First-principles data

According to DFT-r2SCAN, GaIn₅Sb₆ in P3m1 (external pressure of 4 GPa) has a computed band gap of 0.00 eV.

At the evGW0@r²SCAN level, GaAl3BP5 in R3m shows a computed minimum vertical band gap of 2.071 eV.

According to SevenNet-l3i5 (machine-learned potential), Co₄N₃ in I4/mmm has a volume per atom of 8.7 Å3/atom.

At the DFT-HSE06 level, Cs2SrClI3 in Immm (on the lattice of Cs2CaClI3) shows a computed band gap of 5.04 eV.

At the rVV10 level, C4H5N3Se in P-1 (at 1.5 GPa) (remark: doubtful: the cell isn't fully relaxed; without LO-TO splitting) shows a highest Γ-point phonon frequency of 3138 cm⁻¹.

According to DFT (LDA), Rb2Li2ZrS4 in C222 (remark: doubtful: it includes the strain energy of another functional's geometry) has a ΔHf of -1.48 eV per atom.

At the DFT-HSE06 level, VTi₃C₂P₂ in P3̄m1 (under uniaxial strain of +1.2% in the [0001] direction) shows a DOS near EF (about ±0.4 eV) of 0.335 states/eV per atom, an elastic strain energy of 1.951 meV atom⁻¹ and a uniaxial normal stress (compression negative) of 3.891 GPa.

At the DFT-PBEsol level, ordered Ga₀.₂Al₀.₈N in I4̄ (+3% uniaxial deformation along [110], cell otherwise fixed) shows an elastic strain energy of 10.08 meV atom⁻¹ and a uniaxial normal stress (compression negative) of 10.07 GPa.

At the HLE16 level, pyrochlore Sn₂Bi₂O₇ shows a computed band gap of 3.79 eV. Experiment gives Sn2Bi2O7 (phase not stated) an optical gap of 2.75 eV (Tauc plot, hydrothermal powder, UV-vis diffuse reflectance).

At the DFT-r2SCAN level, Nb₂NiLaO₇Cl in P4/mmm shows a ΔHf of -2.77 eV per atom.

According to DFT (LDA), Sn3S3Se2Te in P3m1 (+0.8% biaxial strain in the (0001) plane) (remark: doubtful: the average over energy may be far from the value at the Fermi level itself, and can even change the other way) has a DOS near EF (about ±0.2 eV) of 0.154 states/eV per atom.

According to DFT (LDA), Cu₂La₃ in I4/mmm has a DOS near EF (about ±0.2 eV) of 1.138 states/eV per atom.

At the DD-RSH-CAM level, MoCaBa₂O₆ in C2/m shows a computed band gap of 4.63 eV.

At the r²SCAN+D3(BJ) level, C14H14B2N2O12Pt in P-1 (at 4.5 GPa) (remark: without LO-TO splitting) shows a highest Γ-point phonon frequency of 3590 cm⁻¹.

At the DFT-HSE06 level, Ga₂Te₅ in C2/m shows a DOS near EF (about ±0.2 eV) of 0.347 states/eV per atom.

According to DFT-HSE06, IrLi₂AgH₆ in P3̄m1 ((0001) plane strained biaxially by +1%, remaining dimensions unchanged) has a computed band gap of 3.18 eV.

At the DFT (LDA) level, HfFe2In in P4/mmm (on the lattice of TiFe2In) shows a DOS near EF (about ±0.2 eV) of 1.162 states/eV per atom, a mean Fermi speed of 1.877 10⁵ m/s, a spin polarization near the Fermi level of -49.63 %, a largest atomic spin magnetic moment of 0.359 μB, a magnetocrystalline anisotropy K per atom (K > 0 for an easy axis) of 0.026 meV atom⁻¹ and a MAE per unit volume (positive for easy-axis anisotropy) of 0.317 MJ/m³.

According to DFT (LDA), Se in C2221 (-2% uniaxial strain along [010]) (remark: doubtful: it relaxed to a cell whose proportions differ from the given one's by over 8%) has a volume per atom of 24.7 Å3/atom. In experiments on unstrained Se (P21/c), the volume is 30.28 Å³/atom (diffraction).

At the DFT-PBEsol level, Ti₂BaO₅ in C2/m (external pressure of 4 GPa) shows a volume per atom of 12.2 Å3/atom. In the lab, Ti2BaO5 (C2/m) at ambient pressure shows a volume of 12.68 Å³/atom (diffraction).

According to DFT-PBEsol, AgCaS₂ in P4/mmm has a DOS near EF (about ±0.2 eV) of 0.324 states/eV per atom and a mean Fermi speed of 6.652 10⁵ m/s.

At the PBEsol+SOC level, MoKCs₂F₆ in Fm3̄m shows a largest atomic spin magnetic moment of 2.506 μB and a magnitude of the largest atomic orbital magnetic moment of 0.076 μB.

According to DFT-PBEsol, ordered Hf₀.₅Zr₀.₅IrCoIn in P4̄m2 (biaxially strained by -0.8% in the (001) plane) has a volume per atom of 15.9 Å3/atom.

According to N12, B8 BeTe has a DOS near EF (about ±0.2 eV) of 0.166 states/eV per atom and a mean Fermi speed of 5.912 10⁵ m/s.

According to DFT-r2SCAN, Al₂Ni₃Cr in Cmmm (all spins aligned parallel) has a computed band gap of 0.00 eV.